Computed values

Formula, Symmetry, Theory, Result, measured
CoPd8, I4/mmm, r2SCAN meta-GGA, largest atomic moment 2.36 μB; magnetisation 0.42 T; size of the spin polarisation at Fermi level 48 %; lead of parallel spins over the best other order 63 meV per magnetic atom, -
CsSrPO4(001), P21/m, r2SCAN meta-GGA, ionization potential 4.36 eV, -
Mg3Al2Se6, R3, r2SCAN meta-GGA, density 3.42 g/cm³; energy above competing phases 39 meV/atom; cohesive energy 3.74 eV/atom, -
CaCoF6, P-1, r²SCAN+U, bulk modulus 23 GPa, -
La3FeO6, Cmc21, HSE06 hybrid DFT, calculated band gap 4.30 eV, -
FeCo6, C2/m, r2SCAN meta-GGA, bulk modulus 204 GPa, -
Sb2Te3, Pnma, diffusion Monte Carlo on cohesion (with LDA's fixed nodes), cohesive energy by diffusion Monte Carlo 2.562 eV per atom, Sb2Te3 (R-3m): cohesive energy = 2.53 eV per atom (heats of formation)
Ca3WO6, P21/c, r²SCAN+U, formation energy -3.06 eV per atom, "formation enthalpy = -2930 kJ/mol (298 K, thermochemical tables)"
Mg2ZnO3, P-3m1, r²SCANh, calculated least direct gap 4.99 eV; density 4.79 g/cm³; energy above competing phases 33 meV/atom, -
thiospinel CuTi2S4, Fd-3m, r²SCAN+rVV10, net magnetic moment 0.10 μB per atom, -
Ag2Al5, R-3m, r2SCAN meta-GGA, density 5.10 g/cm³; energy above competing phases 13 meV/atom; cohesive energy 3.40 eV/atom; states at Fermi level 0.35 per eV per atom, -
Al3BN4, Cm, r2SCAN meta-GGA, volume 9.3 Å³ per atom, -